Simulation summary

triclinic potassium dimolybdate (P-1, triclinic)
functional: r2SCAN+D4
formation energy from the elements: -2.3 eV/atom

orthorhombic iron oxychloride (Pmmn, orthorhombic)
functional: B3LYP
remark: it relaxed far from the starting structure
formation energy from the elements: -1.5 eV/atom
experiment: formation enthalpy -97.65 kcal/mol (298 K)

α-strontium aluminate
functional: vdW-DF2
formation energy from the elements: -3.5 eV/atom
experiment: formation enthalpy -2325 kJ/mol, or -3.442 eV/atom (298 K, Barin's thermochemical tables)

cubic Cd4As2Br3 (Pa-3, cubic)
functional: optB86b-vdW
formation energy from the elements: -0.5 eV/atom